Simulation summary

Experimentally, HfO2 (monoclinic, P21/c) has a smallest direct gap of 5.61 eV (powder, 300 K, diffuse reflectance). With DFT-HSE06, we obtain for HfO2 [Pa-3, no. 205] a calculated smallest direct gap of 6.128 eV.